Al9RhRu2Gd2 (Cmcm) by PBE+U => volume 17.1 Å³/atom
HfKCsF6 (P3m1), -1.2% biaxial strain in the (0001) plane by DFT-PBE => energy relative to the unstrained cell 0.743 meV/atom, mean in-plane stress, positive in tension -0.541 GPa
cubic Laves phase Al2Lu (Fd-3m), -0.75% biaxial strain in the (001) plane by DFT-r2SCAN => density of states within about 0.2 eV of the Fermi level 0.538 states/eV per atom
GaAl3N4 (C2/m), +2% biaxial strain in the (001) plane by DFT-PBEsol => hole mass (harmonic mean over directions) 0.480 m_e, energy relative to the unstrained cell 9.585 meV/atom, mean in-plane stress, positive in tension 7.493 GPa
VH (Fm-3m), on the lattice of NiH by DFT-PBE (remark: without LO-TO splitting) => highest zone-center phonon frequency 1303 cm-1
ordered Sr0.5Ca0.5Pt5 (P6/mmm) by PET-MAD-S 1.6 (machine-learned potential) => volume 18.4 Å³/atom
CoSr2LiN2 (P4_2/mnm), spins ferromagnetic by DFT-PBE => lattice constant a 5.399 Å, lattice constant c 7.375 Å, density 4.158 g/cm³, mean distance to the nearest neighbour 2.121 Å; vs expt.: CoSr2LiN2 (P42/mnm): a = 5.433, c = 7.353 Å (single crystal, 293 K, single-crystal X-ray diffraction)
MnN2O6 (Pa-3) by SevenNet-l3i5 (machine-learned potential) => volume 13.3 Å³/atom; vs expt.: volume 11.85 Å³/atom (diffraction)
TiMoGe2 (P-6m2), +1.6% biaxial strain in the (0001) plane by DFT-r2SCAN => strain normal to the (0001) plane -1.820 %
VNb3Se4Te4 (P3m1), +3% biaxial strain in the (10-10) plane by DFT-PBE (remark: doubtful) => density of states within about 0.4 eV of the Fermi level 0.706 states/eV per atom, spin polarisation near the Fermi level -3.20 %
ordered MoSSe0.5Te0.5 (P3m1), -2% biaxial strain in the (0001) plane by DFT (LDA) => energy relative to the unstrained cell 12.40 meV/atom, mean in-plane stress, positive in tension -5.270 GPa
PtNbSe4 (P2/m) by rVV10 => density of states within about 0.2 eV of the Fermi level 0.620 states/eV per atom
ordered In0.25Sc0.25Al0.5N (P3m1), +1% biaxial strain in the (10-10) plane by SevenNet-l3i5 (machine-learned potential) => volume 13.1 Å³/atom
PbHgMo4 (C2/m), at 12 GPa by DFT-r2SCAN => density of states at the Fermi level 0.623 states/eV per atom
CdEuO2 (P6_322) by PBE+U => formation energy -2.06 eV/atom
GePbCSn (R3m) by DFT-PBE => density of states within about 0.2 eV of the Fermi level 0.440 states/eV per atom
TaNbO5 (P2/m), +1.2% biaxial strain in the (001) plane by DFT-PBEsol => energy relative to the unstrained cell 0.429 meV/atom, mean in-plane stress, positive in tension 0.642 GPa
ordered Ta0.5Nb0.5Ru (P4/mmm) by MACE-MPA-0 (machine-learned potential) (remark: without LO-TO splitting) => highest zone-center phonon frequency 183 cm-1
ordered Sn0.5Ge0.5 (Pmma) by GFN1-xTB (tight binding) => lowest optical phonon at the zone centre (negative if imaginary) 23.33 cm⁻¹
rock-salt NaCl (Fm-3m) by GLLB-SC => hole mass (harmonic mean over directions) 1.578 m_e
tetragonal TiBaO3 (P4mm), +1% uniaxial strain along [100] by rigid-ion Morse (force field) (remark: doubtful) => volume 12.9 Å³/atom; vs expt.: unstrained TiBaO3 (P4mm): volume 12.85 Å³/atom (diffraction)
Fe2PBi (P-6m2), at 2.5 GPa by DFT-PBEsol => net magnetic moment 0.49 μB/atom
ScInN2 (P3m1) by DFT-PBEsol (remark: without LO-TO splitting) => highest zone-center phonon frequency 561 cm-1
Pt10Tl2AsP (Pmmm), -2.4% uniaxial strain along [100], other dimensions held by DFT-PBEsol => density of states within about 0.4 eV of the Fermi level 0.245 states/eV per atom, energy relative to the unstrained cell 9.082 meV/atom, uniaxial stress, positive in tension -7.547 GPa